First-principles data

Task: estimate the r2SCAN+rVV10 result for Ca3C18F2 in P3m1.
Answer: B0 150 GPa

Q: What does r2SCAN give for Ir3GeSi2(001) in Pnma?
A: The work function is 4.64 eV.

Task: estimate the r2SCAN result for MgCoAlO4(110) in P4122 (no spin).
Answer: ionisation energy 5.19 eV

Q: What does r2SCAN+rVV10 give for In2S3 in Cmc21?
A: The modulus of rigidity (G) is 16 GPa and the elastic modulus (E) is 42 GPa.

Task: estimate the r2SCAN result for HgPb3 in Pm-3m.
Answer: modulus of rigidity (G) 7 GPa and elastic modulus (E) 19 GPa

Q: What does r2SCAN give for InGa3O6 in P-1?
A: The STH binding energy is 0.59 eV and the depth of the in-gap state of the self-trapped hole is 1.66 eV.

Task: estimate the r2SCAN result for a neutral oxygen vacancy defect (Vac_O) in calcite-type LuBO3 (O-rich).
Answer: formation energy 6.86 eV

Q: What does r2SCAN give for YHf2Re6(107) in I41/amd?
A: The E_surf is 2.85 J/m².

Task: estimate the r2SCAN result for TaNb2Re3 in Pm.
Answer: cell volume per atom 16.5 Å³ per atom

Task: estimate the r2SCAN result for TiCo2Ni(111) in P4/mmm (slab: large).
Answer: r²SCAN ΔE_ads(H) -0.85 eV, r²SCAN ΔE_ads(N) -1.12 eV and difference in adsorption energies (H minus N) at the r²SCAN level 0.27 eV

Q: What does r2SCAN give for AlBF6 in Fm-3m?
A: The volumetric mass density is 3.20 g cm⁻³, the formation energy ΔEcp relative to the most competing phases is 437 meV per atom and the cohesive energy per atom is 4.88 eV atom⁻¹.

Q: What does r2SCAN, against HSE06's band edges give for a manganese dopant on a germanium site (Mn_Ge) in GeS2 in I-42d?
A: The donor depth below Ec is 2.95 eV, the depth of the deepest manganese defect level is 1.41 eV and the acceptor CTL w.r.t. VBM is 1.41 eV.

Task: estimate the r2SCAN result for Lu3AlN in Pm-3m.
Answer: cell volume per atom 19.6 Å³ per atom

Task: estimate the QSGW with the vertex result for Ag2HgSiS4 in Pc.
Answer: Eg (QSGW with vertex corrections) 2.36 eV and vertex-corrected QSGW direct band gap 2.39 eV

Q: What does r2SCAN give for IrV2O6 in P42/mnm?
A: The cell volume per atom is 10.0 Å³ per atom.

Q: What does r2SCAN+rVV10 give for chalcopyrite ZnSnP2(116)?
A: The E_surf is 1.05 J/m².

Task: estimate the r2SCAN result for ZrMnAl(101) in Cmcm.
Answer: E_surf 1.82 J/m²

Q: What does r2SCAN give for La5Ni2Si3 in Cmcm?
A: The elongation of the Wulff polyhedron is 1.12, the flatness of the equilibrium crystal shape is 1.39, the average surface energy of the equilibrium crystal shape is 0.81 J/m², the nanoparticle formation energy (size 5 nm) is -0.448 eV atom⁻¹ and the equilibrium morphology sphericity is 0.88.

Q: What does r2SCAN give for orthorhombic BaTiO3?
A: The total magnetic moment per atom is 0.00 μB per atom.

Task: estimate the r2SCAN+rVV10 result for Hf2Ge8TaMoF32(2-11) in P-1.
Answer: ionisation energy 5.50 eV

Q: What does r2SCANh give for Be3ScN3 in P63/mmc?
A: The theoretical minimum vertical gap between the valence and conduction bands is 3.50 eV, the volumetric mass density is 3.35 g cm⁻³ and the formation energy ΔEcp relative to the most competing phases is 90 meV per atom.

Q: What does r2SCAN+rVV10 give for As2Te3 in P21/c?
A: The cell volume per atom is 30.9 Å³ per atom.
Experimentally, As2Te3 (C2/m) has a volume of 28.25 Å³/atom (diffraction).

Task: estimate the r2SCAN result for Mn2FeOs2Ir in Pmma.
Answer: highest magnetic moment on any atom 3.24 Bohr magnetons, saturation magnetic polarisation Js 0.00 T, magnitude of the spin polarization at the Fermi level 0.00 % and magnetic energy difference ΔE = E_other − EFM (lowest-energy other order) -135 meV per magnetic atom

Task: estimate the PBEsol result for Al4GeP3(114) in P-4m2.
Answer: work function 5.10 eV

Task: estimate the r2SCAN result for Ni2PtAl3 in Cmmm.
Answer: enthalpy of formation -0.67 eV atom⁻¹

Task: estimate the r2SCAN result for Ag20Bi3TcOF31 in Cm (remark: the magnetic order is undecided).
Answer: total magnetic moment per atom 0.05 μB per atom

Task: estimate the r2SCAN result for HfGa2Al in P4/mmm.
Answer: volumetric mass density 8.57 g cm⁻³, cohesive energy per atom 4.29 eV atom⁻¹ and density of states at the Fermi level 0.379 per eV per atom

Q: What does r2SCAN+rVV10 give for KSbO3 in R-3?
A: The B0 is 82 GPa.

Q: What does r2SCAN give for Zr3Cu2P4 in R-3m?
A: The enthalpy of formation is -1.10 eV atom⁻¹.

Task: estimate the rev-vdW-DF2 result for pyrite-type PtAs2.
Answer: cell volume per atom 18.3 Å³ per atom
Experiment gives PtAs2 (Pa-3) a volume of 17.70 Å³/atom (diffraction).

Q: What does r2SCAN give for a neutral thallium vacancy defect (Vac_Tl) in TlScW2O8 in C2/c?
A: The vacancy-induced change in total magnetic moment is 0.00 Bohr magnetons.

Q: What does r2SCAN+rVV10 give for BiInF8(001) in P-1 (atoms: as cut)?
A: The ionization potential (semilocal DFT) is 10.65 eV and the electron affinity at the semilocal level is 8.45 eV.